Computed values

DFT (r2SCAN) predicts that Fe2 Ta1 W1 (Fm3̄m) has a c12 of 187.0 GPa, a c44 of 85.52 GPa, a largest local magnetic moment (spin contribution) of 1.903 μB, a Poisson's ratio (Hill) of 0.352, a polycrystalline P-wave velocity of 4.820 km/s and a polycrystalline transverse sound velocity of 2.306 km/s.

DFT (r2SCAN) predicts that Fe1 Ge2 Mn1 (P2₁) (ε_[100] = -1.6%, uniaxial) has a N(E) within ~0.2 eV of EF of 0.506 states/eV per atom, a spin polarization P close to the Fermi level of -9.31 % and a largest local magnetic moment (spin contribution) of 2.684 μB.

DFT (LDA) predicts that GaAlAs2 (Cm) has a hole conductivity effective mass (directional harmonic mean) of 0.181 m0.

DFT (PBE) gives Ca1 Cd1 Mg2 S4 (Cm) a mean atomic volume of 26.4 Å³ per atom.

Stillinger-Weber (force field) predicts that Hg2 Se1 Te1 (P4̄m2) has a mean atomic volume of 30.8 Å³ per atom.

hybrid DFT (HSE06) predicts that SnSi3O8 (P3) has a theoretical minimum direct energy gap of 5.369 eV.

PET-OMAD-S+D3(BJ) (machine-learned potential) predicts that Li2RhScO4 (P-3m1) has a mean atomic volume of 11.7 Å³ per atom.

PBE+D3(BJ) predicts that wurtzite MgTe (P63mc) (+1.5% biaxial strain in the (0001) plane) has a hole conductivity effective mass (directional harmonic mean) of 0.404 m0, a strain energy of 2.590 meV atom⁻¹ and an average in-plane normal stress (+ tensile, − compressive) of 0.867 GPa.

PBE+D3 gives C6 Si5 Sn1 (P3m1) (biaxial ε∥ = -1.6%, (0001) plane) a hole conductivity effective mass (directional harmonic mean) of 0.614 m0, a strain energy of 9.646 meV atom⁻¹ and an average in-plane normal stress (+ tensile, − compressive) of -8.854 GPa.

GLLB-SC predicts that Hf1 O6 Pb2 Sn1 (Fm3̄m) (at p = 4.5 GPa) has an effective mass of electrons of 0.34 m0.

MACE-MPA-0 (machine-learned potential) gives Zn2In2O5 (P63/mmc) (+2% biaxial strain in the (0001) plane) a mean atomic volume of 13.8 Å³ per atom.

hybrid DFT (HSE06) gives Cu3 Nb1 S1 Se3 (R3m) (biaxial ε∥ = +2%, (112̄0) plane) a theoretical minimum direct energy gap of 2.845 eV.

DFT (PBE) predicts that Co1 Cu1 Si2 (Pmn2₁) has a largest Cu–ligand distance in the first coordination shell of 2.741 Å.

DFT (PBE) gives yttrium nitride (YN) (P6₃/mmc) (starting from the NiAs-type structure) a polycrystalline transverse sound velocity of 3.902 km/s and a Debye temperature from elastic wave velocities of 522.0 K.

MACE-MPA-0 (machine-learned potential) gives Co8 Mo1 Nb2 Ta1 (R3m) a softest optical mode frequency at q = 0 (negative if unstable) of 52.81 cm⁻¹.

DFT (r2SCAN) predicts that Ag3 Rh3 Sb2 (P4mm) (lattice parameters set to Co₃Ag₃Sb₂ values) has a N(E) within ~0.2 eV of EF of 0.504 states/eV per atom.

DFT (LDA) predicts that scandium tantalate (ScTaO₄) (Pc) (remark: without LO-TO splitting) has a maximum zone-center phonon frequency (no LO-TO splitting) of 806 cm⁻¹.

HSEsol gives O6 Si2 Ti1 (C222) a theoretical minimum direct energy gap of 6.065 eV.

PET-MAD-S 1.6 (machine-learned potential) gives Cd1 Hg1 Te2 (P3m1) a softest optical mode frequency at q = 0 (negative if unstable) of 26.07 cm⁻¹.

DFT (PBE) gives Be1 S2 Zn1 (P3m1) (biaxial ε∥ = +3%, (0001) plane) a strain energy of 14.74 meV atom⁻¹ and an average in-plane normal stress (+ tensile, − compressive) of 4.490 GPa.

DFT (PBEsol) predicts that a sheet of SnSe2 (+6% biaxial strain in its plane) has an average nearest-neighbour interatomic distance of 2.770 Å, a distance between the outermost atomic planes of 3.012 Å, a minimum first-shell distance around Sn of 2.770 Å and a largest Sn–ligand distance in the first coordination shell of 2.770 Å.

DFT (PBEsol) gives Ge1 Ni3 Pd3 Si2 (P6̄) (at p = 8 GPa) a N(E) within ~0.2 eV of EF of 0.234 states/eV per atom.

DFT (PBEsol) predicts that C7 Si6 Sn1 (R3m) (+3% strain along [11̄00], no Poisson relaxation) has a strain energy of 12.97 meV atom⁻¹ and an axial stress under uniaxial loading (tensile positive) of 12.31 GPa.

DFT (PBE) gives FeNi2O4 (Fd-3m) (+1% biaxial strain in the (001) plane) (remark: doubtful) a volumetric mass density of 5.900 g/cc, an average nearest-neighbour interatomic distance of 1.856 Å, a minimum first-shell distance around O of 1.804 Å, a largest O–ligand distance in the first coordination shell of 2.010 Å and a strain perpendicular to the (001) plane of -1.714 %.

PBE+D3(BJ) predicts that C2 Ge1 Pb3 (P3m1) has a N(E) within ~0.2 eV of EF of 0.234 states/eV per atom.

DFT (LDA) predicts that PtNi6 (C2/m) (spins alternating (010) planes) has a mean atomic volume of 10.8 Å³ per atom.

HSE06@PBE gives HZO (HfZrO₄) (Pc) ((001)-plane biaxial strain: +3%, cell clamped out of plane) a theoretical VBM–CBM gap of 5.65 eV.

WC gives NiAs-type chromium monotelluride (biaxial ε∥ = -3%, (0001) plane) a N(E) within ~0.2 eV of EF of 0.740 states/eV per atom, a mean carrier speed at the Fermi energy of 3.582 10⁵ m/s, a spin polarization P close to the Fermi level of 23.61 % and a largest local magnetic moment (spin contribution) of 3.075 μB. Experimentally, unstrained CrTe (NiAs type, P63/mmc) has an ordered moment of 2.45 μB (for Cr).

DFT (r2SCAN) predicts that Ga4 N6 Sc1 Y1 (Cm) (biaxial ε∥ = +0.8%, (100) plane) has a hole conductivity effective mass (directional harmonic mean) of 1.340 m0, a strain energy of 1.068 meV atom⁻¹ and an average in-plane normal stress (+ tensile, − compressive) of 1.853 GPa.

optB88-vdW gives B1 cesium hydride a mean atomic volume of 31.8 Å³ per atom. Experimentally, it has a volume of 32.40 Å³/atom (diffraction).

MACE-MPA-0+D3(BJ) (machine-learned potential) predicts that S3 Se5 W4 (P3m1) has a mean atomic volume of 19.5 Å³ per atom.

DFT (PBE) predicts that O20 Ru1 Ti1 V4 W2 (Pm) has a minimum first-shell distance around O of 1.678 Å and a largest O–ligand distance in the first coordination shell of 2.006 Å.